DFT-PBEsol gives Ag2Ca3Sn [P4/mmm] a density of states within about 0.2 eV of the Fermi level of 0.521 states/eV per atom, a Young's modulus (Hill average) of 60.72 GPa, an elastic constant C13 of 36.04 GPa and an elastic constant C44 of 33.97 GPa. evGW0@PBEsol gives YAuOS [Cmme] a theoretical band gap of 0.83 eV. DFT (r2SCAN) predicts that CoIr2W [Ama2] has a bulk modulus of 325 GPa. hybrid DFT (HSE06) gives BeAu2F4 [I-42m] a theoretical band gap of 0.87 eV. DFT (r2SCAN) gives TaNb2N3 [Immm] (at 3 GPa) a lattice constant a of 3.103 Å, a lattice constant b of 4.389 Å, a lattice constant c of 9.390 Å, a density of 10.62 g/cm³ and a mean distance to the nearest neighbour of 2.169 Å. DFT-PBEsol gives HfTa4W5 [P4/mmm] a volume of 16.8 Å³/atom. PET-OMat-S (machine-learned potential) gives TiPdNi2Ge2 [P4mm] an elastic constant C44 of 49.04 GPa, a Poisson's ratio (Hill average) of 0.354, a longitudinal speed of sound in a polycrystal of 5.149 km/s, a transverse speed of sound in a polycrystal of 2.446 km/s and an elastic Debye temperature of 338.8 K. MACE-MPA-0 (machine-learned potential) gives Ca3ScNSb2 [Immm] a bulk modulus of 53 GPa. HSE06+BSE predicts that O2Si [P1] (uniaxially strained by +2% along [100]) has a binding energy of the lowest direct exciton of 1.647 eV and a refractive index at 589 nm with excitons of 1.493. As measured, unstrained O2Si (amorphous) has a refractive index of 1.46 (glass). As measured, unstrained O2Si (α-quartz, P3121) has an exciton binding energy of 0.6 eV (single crystal, approximate, absorption edge minus first exciton peak). DFT (r2SCAN) predicts that AgCo4Ti3 [R-3m] has a volume of 12.8 Å³/atom. DFT (r2SCAN) predicts that LaSbZn [P63/mmc] has a density of 6.936 g/cm³, a mean distance to the nearest neighbour of 2.848 Å, a lattice constant a of 4.487 Å, a lattice constant c of 17.90 Å and a mean distance from the Zn site to its 7 nearest neighbours of 3.025 Å. hybrid DFT (HSE06) gives ordered MgS0.2Se0.2Te0.6 [R3m] (uniaxially strained by +1.2% along [1-100]) a theoretical band gap of 2.48 eV. DFT-PBEsol predicts that ReV4 [I4/m] has a formation energy of -0.21 eV/atom. DFT (r2SCAN) predicts that B4Fe3Mn [Pmm2] has a theoretical band gap of 0.00 eV. DFT (r2SCAN) gives body-centered cubic Ag (uniaxially strained by +1.2% along [001]) a density of 10.31 g/cm³, a mean distance to the nearest neighbour of 2.826 Å, a shortest distance from Ag to its first shell of neighbours of 2.826 Å, a longest distance from Ag to its first shell of neighbours of 2.826 Å and a mean transverse strain of -0.799 %. When unstrained Ag (phase not stated) is measured, the density is 10.5 g/cm³ (293 K, cubic). MACE-MPA-0 (machine-learned potential) predicts that Ag3As2Cs3 [R-3m] (remark: without LO-TO splitting) has a highest zone-center phonon of 228 cm-1. DFT-PBEsol gives ordered Hf0.5Ti0.5NiSi [Amm2] (+3% biaxial strain in (001), no Poisson relaxation) a density of states within about 0.2 eV of the Fermi level of 0.671 states/eV per atom, an energy relative to the unstrained cell of 25.94 meV/atom and a mean in-plane stress, positive in tension of 9.299 GPa. hybrid DFT (HSE06) predicts that ramsdellite-type O2Ti (uniaxially strained by -1.5% along [010]) has an electron effective mass of 2.31 m_e. Experimentally, unstrained O2Ti (anatase, I41/amd) has an electron mass of 1 m_e (smallest effective mass, slightly oxygen-deficient). HSE03+SOC predicts that Ge2Hf3 [P4/mbm] has a density of states within about 0.2 eV of the Fermi level of 0.543 states/eV per atom. DFT (r2SCAN) predicts that AgAlInLiS4 [I-4] has an electron effective mass of 0.30 m_e. vdW-DF3-opt1 predicts that SnV2S2Se4 [C2/m] (remark: doubtful: it includes the strain energy of another functional's geometry) has a formation energy of -0.59 eV/atom. DFT-PBEsol gives GaPd2 [C2/m] a formation energy of -0.61 eV/atom. Experimentally, GaPd2 (Pnma) has a formation enthalpy of -193.2 kJ/mol (powder, direct synthesis calorimetry). hybrid DFT (HSE06) gives Cs2HgRb2Sb2 [R-3m] (-2% (0001) biaxial strain) an electron effective mass of 0.28 m_e. MACE-MPA-0+D3(BJ) (machine-learned potential) gives CH3Cl3Sn [Pnma] (under an applied pressure of 3 GPa) a volume of 16.1 Å³/atom. In experiments on CH3Cl3Sn (Pnma) at ambient pressure, the volume is 20.38 Å³/atom (293 K, diffraction).